First-principles data

| Compound | Symmetry | Case | Method | Remark | Result | experiment |
|---|---|---|---|---|---|---|
| C₄Ta₅ | P3̄m1, trigonal | - | r2SCAN+rVV10 | - | volume 11.9 Å³/atom | - |
| As₂Au₃CsK | P3̄m1, trigonal | - | r2SCAN+rVV10 | - | volume 31.9 Å³/atom | - |
| FeSi₃U₄ | I4/mcm, tetragonal | temperature: 1600 | PET-OMat | - | difference between the largest and the smallest expansion along the cell's axes, from 300 K to 1600 K, in dynamics under a universal potential 5.0 10⁻⁶/K | - |
| MnTe₂Zn | P4/nmm, tetragonal | - | r2SCAN+rVV10 | - | largest atomic moment 4.16 μB; magnetisation 0.00 T; lead of parallel spins over the best other order -392 meV per magnetic atom | - |
| BeC₄MgSi₃ | P3m1, trigonal | - | DFT-PBE | - | shear modulus 156 GPa; Young's modulus 363 GPa | - |
| EuN₄NbZr₂ | R3̄m, rhombohedral | - | the learned potential PET-OMATPES, at its own relaxed structure and not DFT's | - | volume, as a learned potential alone relaxes it 12.63 Å³ per atom; formation energy, as a learned potential alone relaxes it -1.622 eV per atom; energy above rivals, as a learned potential alone relaxes it 44 meV per atom | - |
| MnOs | Pm-3m | - | DFT-r2SCAN | - | shear modulus 140 GPa; Young's modulus 355 GPa | - |
| MgP₄ | P2₁/c, monoclinic | - | DFT-r2SCAN | - | density 2.49 g/cm³; energy above competing phases -111 meV/atom; cohesive energy 3.45 eV/atom | density = 2.56 g/cm³ (CdP4 type, powder, directly measured density) |
| Ti2Be2Al | Cmmm | - | DFT-r2SCAN | - | magnetic moment 0.00 μB/atom | - |
| PO2Cl3 | P21 | - | r2SCAN+D4 | - | calculated band gap 3.97 eV | - |
| Nb₂O₈U | Cmm2, orthorhombic | - | DFT-r2SCAN | - | density 5.36 g/cm³; energy above competing phases 44 meV/atom; cohesive energy 6.70 eV/atom | - |
| BrClO₇Si₄ | C2/m, monoclinic | - | DFT-r2SCAN | - | volume 23.1 Å³/atom | - |
| MnSe | Cmcm, orthorhombic | - | DFT-PBE | - | density 4.77 g/cm³; energy above competing phases 37 meV/atom; cohesive energy 3.67 eV/atom; states at Fermi level 0.25 per eV per atom | MnSe (cubic, Fm-3m): density = 5.59 g/cm³ (288 K); MnSe (α, Fm-3m): cohesive energy = 697.5 kJ/mol (298 K, mass spectrometry) |
| Cl₃Cu₂K | Cmcm, orthorhombic | - | DFT-r2SCAN | - | formation energy -1.12 eV/atom | - |
| Al₃LaPd₂ | P6/mmm, hexagonal | - | DFT-r2SCAN | - | volume 18.6 Å³/atom | volume = 18.51 Å³/atom (diffraction) |
| MnO₄Sb | I4₁md, tetragonal | - | r2SCAN+U | the magnetic order is undecided | magnetic moment 0.67 μB/atom | - |